rVV10 gives monoclinic C4H7N3Se2 [P21/c] (remark: doubtful: the cells may differ in a second way, such as a distortion that only some of them made, so their differences needn't come from the stated change) a volume per atom of 11.7 Å3/atom.
PET-MAD-S 1.6 (machine-learned potential) gives monoclinic thallium rubidium potassium chloride (TlRbK2Cl4) [P2/m] (remark: without LO-TO splitting) a highest optical phonon frequency at Γ of 149 cm^-1.
WC predicts that orthorhombic FeIn2 intermetallic [Fddd] (remark: not the ground state) has a density of states within about 0.2 eV of the Fermi energy of 0.912 states/eV per atom, a spin polarization P close to the Fermi level of -53.62 % and a maximum local spin moment of 2.096 μB.
r2SCAN meta-GGA gives CuScO2 [Fdd2] (remark: doubtful: it includes the strain energy of another functional's geometry) a formation energy of -2.33 eV per atom.
B1WC predicts that trigonal Mg5HgS4Se2 [P3m1] (-4.5% biaxial strain in (11-20), no Poisson relaxation) has a calculated band gap of 2.35 eV.
r2SCAN meta-GGA gives YB [Cmcm] a density of states within about 0.2 eV of the Fermi energy of 0.610 states/eV per atom and an average vF of 4.362 10⁵ m/s.
r2SCAN meta-GGA gives tetragonal NiLi8 intermetallic [I4/mmm] (remark: doubtful) a mean NN distance of 2.712 angstrom, a unit-cell parameter a of 8.759 angstrom and a c-axis lattice parameter of 3.980 angstrom.
rev-vdW-DF2 predicts that trigonal lutetium silver molybdenum oxide (LuAgMo2O8) [P-3m1] (at p = 15 GPa) has a calculated lowest direct bandgap of 2.784 eV. In experiments on LuAgMo2O8 (scheelite-type, I41/a) at ambient pressure, the band gap is 3.08 eV.
r2SCAN+D4 gives monoclinic C10H4Br2N4S4 [P21/c] (at p = 4 GPa) a volume per atom of 12.6 Å3/atom. When C10H4Br2N4S4 (P21/c) at ambient pressure is measured, the volume is 15.41 Å³/atom (296 K, diffraction).
GGA-PBEsol predicts that tetragonal rubidium magnesium phosphide (RbMgP) [P4/nmm] has a bulk modulus K of 28 GPa.
GGA-PBEsol gives orthorhombic cadmium lead tin sulfide (Cd2Pb3Sn3S8) [Pmm2] (+1% strain applied along the [100] axis) a strain-induced change in total energy of 0.427 meV atom⁻¹ and an applied uniaxial stress (σ > 0 for tension) of 0.660 GPa.
PET-OMat-S (machine-learned potential) predicts that orthorhombic Rb3AgNa2Li2Te4 [Fmm2] has a volume per atom of 34.3 Å3/atom.
r2SCAN meta-GGA gives orthorhombic hafnium titanium nickel antimonide (HfTi2Ni4Sb4) [Ama2] a volume per atom of 18.8 Å3/atom.
GGA-PBEsol gives CrCo3 [Pmmn] (remark: doubtful) a bulk modulus K of 264 GPa.
HSE06 hybrid DFT predicts that monoclinic BaSbO3 [C2/m] (+0.75% strain applied along the [001] axis) has a volume per atom of 15.2 Å3/atom.
r2SCAN meta-GGA gives orthorhombic titanium chromium niobium oxide (TiCr2NbO8) [C222] (using the TiV2NbO8 cell parameters) a mean NN distance of 1.934 angstrom and a mean bond length between the Cr site and its 6 nearest neighbours of 1.958 angstrom.
HSE12s predicts that rhombohedral Pt4Ag3 intermetallic [R3] has a calculated band gap of 0.00 eV.
DFT-LDA gives tetragonal CoNi8 intermetallic [I4/mmm] a density of states within about 0.2 eV of the Fermi energy of 1.451 states/eV per atom, a spin polarization P close to the Fermi level of -77.35 % and a maximum local spin moment of 1.697 μB.
PET-MAD-S 1.6 (machine-learned potential) gives tetragonal scandium zinc antimonide (Sc2ZnSb4) [P-4m2] (+1.6% equibiaxial strain in (001)) a volume per atom of 24.3 Å3/atom.
HSE06 hybrid DFT predicts that rhombohedral magnesium ruthenium iron oxide (Mg2RuFeO6) [R3] (ordering with R3 symmetry, 77% of pairs unlike) (remark: doubtful) has a net magnetic moment μ of 0.50 μB/atom.
PET-OMAD-S (machine-learned potential) gives tetragonal Ti4Cu3 intermetallic [I4/mmm] a volume per atom of 14.3 Å3/atom.
r2SCAN+D3(BJ) predicts that C8H4P2 [P21/c] (remark: doubtful: it relaxed to a cell whose proportions differ from the given one's by over 8%) has a volume per atom of 14.1 Å3/atom.
GGA-PBEsol predicts that tetragonal cesium rubidium ruthenium fluoride (Cs2RbRuF6) [I4/m] has a unit-cell parameter a of 6.505 angstrom, a c-axis lattice parameter of 9.263 angstrom, a mass density of 4.798 g/cc and a mean NN distance of 2.282 angstrom.
GGA-PBEsol gives trigonal Hg3ZnS2Se2 [P3m1] a volume per atom of 25.6 Å3/atom.